Computed values

| Formula | Symmetry | Case | Theory | Volume [Å³ per atom] | observed |
|---|---|---|---|---|---|
| CdZnTe₂ | I-42d, no. 122 | - | r²SCAN | 31.4 | - |
| ZrSi5C4Ge2 | R3 | - | r²SCAN | 14.0 | - |
| PbSiSb2 | R3m | - | LDA | 33.4 | - |
| Ba₃SnNb₂O₉ | P-3m1, no. 164 | - | PBEsol | 15.2 | - |
| ScSbTe₃ | Immm, no. 71 | under 4 GPa pressure | PET-OMAD-S (machine-learned potential) | 27.1 | - |
| TiWAl2 | Pmmm | - | PBEsol | 15.3 | - |
| antifluorite lithium telluride | - | - | PBE+D4 | 22.1 | volume = 22.93 Å³/atom (diffraction) |
| Zr₃Si₃N₈ | R3, no. 146 | +2.4% equibiaxial strain in (0001) | PBEsol | 12.1 | - |
| B₄P₃N | P-43m, no. 215 | - | PET-OMAD-S (machine-learned potential) | 10.0 | - |
| GaIn3O6 | Pm | +3% uniaxial strain along [100] | PBEsol | 12.6 | - |
| Sc₃InN₄ | I4/mmm, no. 139 | - | PBEsol | 11.6 | - |
| VNbO4 | I-4m2 | -0.5% biaxial strain in the (100) plane | MACE-MPA-0 (machine-learned potential) | 12.8 | - |
| TiWCP | R3m, no. 160 | +3.6% equibiaxial strain in (10-10) | PBEsol | 13.0 | - |
| 6H-zinc sulphide | - | initially P63mc, polymorph 2 | r²SCAN | 19.6 | ZnS (4-layer polytype, P63mc): volume = 19.81 Å³/atom (diffraction) |
| Au₃CuSn₄ | C2/m, no. 12 | -1% equibiaxial strain in (001) | r²SCAN | 21.7 | - |
| PbSiP₂ | P3m1, no. 156 | - | PBE+D3(BJ) | 25.3 | - |
| ScLuO₃ | P-3m1, no. 164 | - | PBEsol | 11.5 | - |
| MnFeNi | Imm2, no. 44 | +1.2% equibiaxial strain in (001) | MACE-MPA-0 (machine-learned potential) | 11.5 | - |
| InGa₂Al₃P₆ | Cm, no. 8 | - | GFN1-xTB (tight binding) | 22.4 | - |
| Sn₄SSe₃ | Pm, no. 6 | - | rev-vdW-DF2 | 26.7 | - |
| SnZrO₃ | Pm-3m, no. 221 | under 5 GPa pressure | r²SCAN | 13.9 | - |
| rock-salt strontium oxide | - | - | revPBE+D3(BJ) | 17.1 | volume = 17.01 Å³/atom (diffraction) |
| TaRuO4 | P21/c | +2.4% uniaxial strain along [001] | MACE-MPA-0 (machine-learned potential) | 10.6 | - |
| ZIS (ZnIn₂S₄) | Fd-3m, no. 227 | uniaxially strained by -0.8% along [111] | LDA | 20.6 | unstrained ZnIn2S4 (Fd-3m): volume = 21.21 Å³/atom (diffraction) |